First-principles data

We ran DFT-PBEsol on tetragonal Pb₂TiRuO₆ [P4/mmm] and found that its mean density of states in a window of roughly ±0.2 eV centred on EF is 0.376 states/eV per atom, its spin polarization near EF is 7.24 % and its highest spin moment of any atom is 0.135 μB.
We ran optB86b-vdW on trigonal NiAgPd₂In₂ [P3m1] (under biaxial strain of -1% in the (112̄0) plane) and found that its mean density of states in a window of roughly ±0.2 eV centred on EF is 0.439 states/eV per atom.
When Cr6AlP [Pm-3] is calculated with vdW-DF-cx, the mean density of states in a window of roughly ±0.2 eV centred on EF is 0.655 states/eV per atom.
We ran DFT-r2SCAN on tetragonal ThCuPO [P4/nmm] and found that its mean density of states in a window of roughly ±0.2 eV centred on EF is 0.035 states/eV per atom.
When rhombohedral Cr₂Se₃ ((0001) plane strained biaxially by -3%, remaining dimensions unchanged) is calculated with DFT-r2SCAN, the mean density of states in a window of roughly ±0.2 eV centred on EF is 0.077 states/eV per atom, the spin polarization near EF is 95.00 % and the highest spin moment of any atom is 3.126 μB. In the lab, unstrained Cr2Se3 (R-3) shows an ordered moment of 2.6 μB (for Cr, 6.5 K, quoted from the magnetic structure study of Adachi et al.).
When rhombohedral MoSi₄C₅ [R3m] (under biaxial strain of +1% in the (0001) plane) is calculated with DFT-r2SCAN, the mean density of states in a window of roughly ±0.2 eV centred on EF is 0.126 states/eV per atom, the energy relative to the unstrained structure is 3.744 meV/atom and the mean in-plane stress (negative in compression) is 5.541 GPa.
We ran DFT-r2SCAN on rhombohedral BaCa₂Zn₂CdIn [R3m] and found that its mean density of states in a window of roughly ±0.2 eV centred on EF is 0.599 states/eV per atom, its Hill-averaged shear modulus GH is 15.94 GPa, its VRH-averaged elastic modulus E is 40.63 GPa, its elastic constant C11 is 65.22 GPa, its elastic constant C12 is 28.34 GPa and its elastic constant C13 is 17.84 GPa.
We ran r2SCAN-L on MnIr3Pd [Imm2] (on the lattice of MnCo3Pd) and found that its mean density of states in a window of roughly ±0.2 eV centred on EF is 0.901 states/eV per atom.
When rhombohedral Ag₆Si [R3̄m] is calculated with DFT-HSE06, the mean density of states in a window of roughly ±0.2 eV centred on EF is 0.232 states/eV per atom.
When C15 NbCr₂ [Fd3̄m] (under uniaxial strain of -1% in the [110] direction) is calculated with DFT (LDA), the mean density of states in a window of roughly ±0.2 eV centred on EF is 1.222 states/eV per atom.
When Mg3Y4Sn [R-3m] (-2.4% uniaxial strain along [11-20]) is calculated with DFT-PBEsol, the mean density of states in a window of roughly ±0.2 eV centred on EF is 0.787 states/eV per atom, the energy relative to the unstrained structure is 3.039 meV/atom and the uniaxial stress (tension positive) is -1.582 GPa.
When monoclinic CoNiGeSi [Pm] ((001) plane strained biaxially by +1%, remaining dimensions unchanged) is calculated with LAK, the mean density of states in a window of roughly ±0.2 eV centred on EF is 0.295 states/eV per atom.
We ran r2SCAN+rVV10 on tetragonal Pb₃HgSe₄ [P4/mmm] and found that its mean density of states in a window of roughly ±0.2 eV centred on EF is 0.111 states/eV per atom.
When monoclinic TaMo₂W₃Al₂ [C2] (under biaxial strain of -1% in the (001) plane) is calculated with DFT-PBEsol, the mean density of states in a window of roughly ±0.2 eV centred on EF is 0.294 states/eV per atom, the energy relative to the unstrained structure is 5.510 meV/atom and the mean in-plane stress (negative in compression) is -5.661 GPa.
When tetragonal NpAsS [P4/nmm] (under biaxial strain of +1.5% in the (001) plane) is calculated with r2SCAN+SOC, the mean density of states in a window of roughly ±0.2 eV centred on EF is 0.679 states/eV per atom, the highest spin moment of any atom is 3.538 μB and the maximum absolute site-resolved orbital moment m_orb is 1.430 μB.
We ran SCAN on hcp Ru (shear strain of +1.12% between the [11̄00] and [0001] directions) and found that its mean density of states in a window of roughly ±0.2 eV centred on EF is 0.758 states/eV per atom and its mean magnitude of the group velocity on the Fermi surface is 6.794 10⁵ m/s.
When tetragonal NbSn₂ [I4/mcm] is calculated with DFT-PBEsol, the mean density of states in a window of roughly ±0.2 eV centred on EF is 0.623 states/eV per atom and the relative total energy (Fddd phase taken as zero) is 37.85 meV/atom.
When Li3SbS4 [I4/mmm] (at 6 GPa) is calculated with r2SCAN+D4 (remark: doubtful: the average over energy may be far from the value at the Fermi level itself, and can even change the other way), the mean density of states in a window of roughly ±0.2 eV centred on EF is 0.419 states/eV per atom.
When hexagonal HfSSe [P6₃mc] (in the unit cell of ReSSe) is calculated with optB88-vdW, the mean density of states in a window of roughly ±0.2 eV centred on EF is 0.813 states/eV per atom.
We ran DFT-r2SCAN on In5N3As2 [R3m] (remark: doubtful) and found that its mean density of states in a window of roughly ±0.2 eV centred on EF is 0.077 states/eV per atom.
We ran BLYP on orthorhombic CdCu₂O₃ [Cmmm] and found that its mean density of states in a window of roughly ±0.2 eV centred on EF is 0.309 states/eV per atom.
When cubic AuCu [Pm3̄m] is calculated with LDA (VWN), the mean density of states in a window of roughly ±0.2 eV centred on EF is 0.306 states/eV per atom and the mean magnitude of the group velocity on the Fermi surface is 10.77 10⁵ m/s.
When orthorhombic Au₂Cu₃NiIn₂ [Amm2] is calculated with DFT-PBEsol, the mean density of states in a window of roughly ±0.2 eV centred on EF is 0.367 states/eV per atom.
We ran TPSS on rhombohedral InGeP [R3m] and found that its mean density of states in a window of roughly ±0.2 eV centred on EF is 0.304 states/eV per atom and its mean magnitude of the group velocity on the Fermi surface is 7.931 10⁵ m/s.
When tetragonal ZrCdAl₂ [P4/mmm] is calculated with DFT (LDA), the mean density of states in a window of roughly ±0.2 eV centred on EF is 0.258 states/eV per atom and the mean magnitude of the group velocity on the Fermi surface is 7.844 10⁵ m/s.
We ran DFT-HSE06 on orthorhombic La₂NiCu [Amm2] and found that its mean density of states in a window of roughly ±0.2 eV centred on EF is 0.729 states/eV per atom and its mean magnitude of the group velocity on the Fermi surface is 4.168 10⁵ m/s.
We ran DFT-r2SCAN on TaCo2Cu [Fm-3m] and found that its mean density of states in a window of roughly ±0.2 eV centred on EF is 0.319 states/eV per atom and its mean magnitude of the group velocity on the Fermi surface is 3.511 10⁵ m/s.
When Mg4Pd3Cd [R-3m] is calculated with optPBE-vdW, the mean density of states in a window of roughly ±0.2 eV centred on EF is 0.359 states/eV per atom.
When tetragonal Mn₄Ni₅ [I4/mmm] (under biaxial strain of +3% in the (001) plane) is calculated with HISS (remark: not the ground state), the mean density of states in a window of roughly ±0.2 eV centred on EF is 0.361 states/eV per atom, the spin polarization near EF is -44.08 % and the highest spin moment of any atom is 4.010 μB.
We ran DFT-PBEsol on Co4InSn2Sb [I4/mmm] and found that its mean density of states in a window of roughly ±0.2 eV centred on EF is 0.829 states/eV per atom.
We ran r2SCAN+SOC on cubic V₃Al [Pm3̄n] and found that its mean density of states in a window of roughly ±0.2 eV centred on EF is 1.819 states/eV per atom.
When tetragonal Co₂B [I4/mcm] is calculated with DFT-PBEsol, the mean density of states in a window of roughly ±0.2 eV centred on EF is 1.064 states/eV per atom, the spin polarization near EF is -49.52 %, the highest spin moment of any atom is 0.902 μB, the MAE per atom (> 0 for easy axis) is 0.001 meV/atom, the magneto-crystalline anisotropy energy (MAE) per volume (positive values favour an easy axis) is 0.017 MJ/m³ and the local orbital moment on the most magnetic species is 0.033 μB. In experiments on it, the ordered moment is 0.8 μB (tetragonal CuAl2-type, for Co).